Computed values

When Y2In2Se5S in Cm is calculated with vdW-DF3-opt2, the mean atomic volume is 28.0 Å3/atom.
We ran DFT (PBEsol) on CaB2C2 in Pnnm and found that its mean atomic volume is 10.8 Å3/atom.
We ran HSE06+D3 on PtN2O2 in R-3m and found that its mean atomic volume is 13.8 Å3/atom.
We ran SG4 on Cu2ZrSeS2 in Cm and found that its mean atomic volume is 18.8 Å3/atom.
When WSbO4 in Pnc2 is calculated with r2SCAN meta-GGA (remark: doubtful: two programs disagree under PBEsol), the mean atomic volume is 15.2 Å3/atom.
When Na3MoO3F3 in R3 ((0001) plane strained biaxially by -3%) is calculated with r2SCAN meta-GGA, the mean atomic volume is 12.7 Å3/atom. In the lab, unstrained Na3MoO3F3 (R3) shows a volume of 13.31 Å³/atom (diffraction).
When Co2AuSi2 in P4/mbm is calculated with r2SCAN meta-GGA, the mean atomic volume is 12.1 Å3/atom.
When InAl3Sb3As in R3m is calculated with SCAN+rVV10, the mean atomic volume is 28.7 Å3/atom.
We ran DFT (PBEsol) on CdZn4Te5 in I-4m2 and found that its mean atomic volume is 29.1 Å3/atom.
When YZnSi in I41md is calculated with HSE06 hybrid DFT, the mean atomic volume is 19.8 Å3/atom.
When InZn3GaSe6 in R3m is calculated with rVV10, the mean atomic volume is 25.1 Å3/atom.
We ran optB86b-vdW on Fe2Pd in Fd-3m and found that its mean atomic volume is 12.5 Å3/atom.
When CsSrI3 in Cmcm is calculated with HSE06 hybrid DFT, the mean atomic volume is 49.4 Å3/atom.
When Si3Ge7 in R3m is calculated with r2SCAN meta-GGA, the mean atomic volume is 21.9 Å3/atom.
We ran r2SCAN meta-GGA on RbLiTeO4 in I-4 and found that its mean atomic volume is 18.5 Å3/atom.
When In6N3PAs2 in P31m (at 2 GPa) is calculated with PET-MAD-S 1.6 (machine-learned potential), the mean atomic volume is 20.6 Å3/atom.
When GdVO4 in P4/nbm (uniaxial strain ε = -1% along [110]) is calculated with r2SCAN meta-GGA, the mean atomic volume is 12.0 Å3/atom. In experiments on unstrained GdVO4 (I41/amd), the volume is 13.63 Å³/atom (diffraction).
We ran PET-OMat-S+D3(BJ) (machine-learned potential) on Rh2O3(II)-type Ga2O3 and found that its mean atomic volume is 9.7 Å3/atom. Experimentally, Ga2O3 (C2/m) has a volume of 10.44 Å³/atom (273 K, diffraction).
We ran HSE06 hybrid DFT on Li2InRhO4 in P2/m and found that its mean atomic volume is 10.0 Å3/atom.
When SnWS4 in Cm is calculated with optB88-vdW, the mean atomic volume is 21.9 Å3/atom.
When ScY3Ag2 in P4/mmm is calculated with MACE-MPA-0 (machine-learned potential), the mean atomic volume is 25.8 Å3/atom.
When PbSi2CGe2 in P3m1 ((11-20) plane strained biaxially by +1%) is calculated with PET-OMat-S (machine-learned potential), the mean atomic volume is 21.3 Å3/atom.
When MgGeN2 in P3m1 is calculated with DFT (PBEsol), the mean atomic volume is 12.0 Å3/atom.
We ran DFT-LDA on Pt2Si in Fm-3m and found that its mean atomic volume is 14.9 Å3/atom. Experiment gives Pt2Si (I4/mmm) a volume of 15.49 Å³/atom (diffraction).
When SrAgZn in Imm2 is calculated with r2SCAN meta-GGA, the mean atomic volume is 24.6 Å3/atom.
When HfCoNiSi3 in R3m ((0001) plane strained biaxially by -1%) is calculated with DFT (PBEsol), the mean atomic volume is 14.2 Å3/atom.
We ran DFT (PBEsol) on FrLi3S2 in P-3m1 and found that its mean atomic volume is 32.2 Å3/atom.
We ran r2SCAN meta-GGA on PtPd3 in P-6m2 and found that its mean atomic volume is 15.0 Å3/atom.
We ran optB88-vdW on L10 TaIr and found that its mean atomic volume is 16.1 Å3/atom. Experimentally, TaIr (Pmma) has a volume of 15.47 Å³/atom (diffraction).
When TiAgIn in P63/mmc is calculated with r²SCAN+rVV10, the mean atomic volume is 18.4 Å3/atom.
When In2Ga2Sb3As in P4mm is calculated with DFT (PBEsol), the mean atomic volume is 24.2 Å3/atom.
We ran GFN1-xTB (tight binding) on GeSi7 in P-43m (uniaxial strain ε = +1.2% along [111]) and found that its mean atomic volume is 22.4 Å3/atom.